With HSE06, we obtain for SnHgAg2SeS3 [Cm, monoclinic] a calculated energy gap of 0.81 eV. With HSE06, we obtain for BiSb3O9 [P21/m, monoclinic] a calculated energy gap of 3.68 eV. Calculations on Re3FeLa5O16 [P-1, triclinic] with HSE06 yield a calculated energy gap of 1.45 eV. With HSE06, we obtain for SnMnAgTe3 [P21/m, monoclinic] a calculated energy gap of 0.00 eV. With r2SCAN+rVV10, we obtain for Ag2CsPS4 [I222, orthorhombic] a calculated energy gap of 1.71 eV. Calculations on Zr4C3N [R-3m, rhombohedral] with r²SCAN yield a calculated energy gap of 0.00 eV. With HSE06, we obtain for AcGaNpO6 [P312] a calculated energy gap of 3.60 eV. Calculations on Sc4PI5 [C2/m, monoclinic] with r2SCAN+rVV10 yield a calculated energy gap of 0.00 eV. Calculations on RbAgPdF5 [Imma] with HSE06 yield a calculated energy gap of 0.00 eV. With HSE06, we obtain for AgK2GeBr5 [Cmc21, orthorhombic] a calculated energy gap of 2.95 eV. Calculations on C3H7N9O [P21/c, monoclinic] with HSE06 yield a calculated energy gap of 4.16 eV. With r²SCAN, we obtain for Zn5Ag [P-62m, hexagonal] a calculated energy gap of 0.00 eV. Calculations on BaGa2O3S [Imm2] with HSE06 yield a calculated energy gap of 4.38 eV. Calculations on ZnNi2La [R-3m, rhombohedral] with r²SCAN yield a calculated energy gap of 0.00 eV. Calculations on AgLaBaSe3 [Pnma, orthorhombic] with HSE06 yield a calculated energy gap of 2.04 eV. With r2SCAN+U, we obtain for NbTi3O8 [Cmc21, orthorhombic] a calculated energy gap of 0.49 eV. Calculations on Li2CaCeTe4 [P2/m] with HSE06 yield a calculated energy gap of 1.07 eV. With HSE06, we obtain for AgLaCa2Te4 [P2/m, monoclinic] a calculated energy gap of 1.25 eV. With HSE06, we obtain for ErTbGeBr2 [P3m1, trigonal] (remark: 4f levels left out) a calculated energy gap of 0.41 eV. Calculations on Cu4Sr2Ge3Si [P-4m2, tetragonal] with r²SCAN yield a calculated energy gap of 0.00 eV. With r²SCAN, we obtain for CaSO3 [P21/c] a calculated energy gap of 5.34 eV. With r²SCAN, we obtain for IrNi3Ge4 [Pm, monoclinic] a calculated energy gap of 0.00 eV. Calculations on Hf2Ni2GaBi [I-42d] with HSE06 yield a calculated energy gap of 0.43 eV. With r2SCAN+rVV10, we obtain for CaIn2Sb2 [P63/mmc] a calculated energy gap of 0.00 eV. With r2SCAN+rVV10, we obtain for Cs3Sb2Br9 [P-3m1, trigonal] a calculated energy gap of 2.01 eV. When it is measured, the optical gap is 2.3 eV (powder). With HSE06, we obtain for C5H7N3 [P212121, orthorhombic] a calculated energy gap of 4.30 eV. Calculations on Cu2K2Cl5 [Ima2, orthorhombic] with r2SCAN+U+rVV10 yield a calculated energy gap of 0.00 eV. With HSE06, we obtain for BBr3 [P63/m] a calculated energy gap of 4.81 eV. With HSE06, we obtain for SnRhZnS4 [Imma, orthorhombic] a calculated energy gap of 0.00 eV. With r²SCAN, we obtain for Bi2Pd3Se [C2/c, monoclinic] a calculated energy gap of 0.00 eV. Calculations on Li2TaVSe4 [P-6m2] with HSE06 yield a calculated energy gap of 0.00 eV. Calculations on In2Pt3PdTe6 [P-3m1, trigonal] with r2SCAN+rVV10 yield a calculated energy gap of 0.00 eV.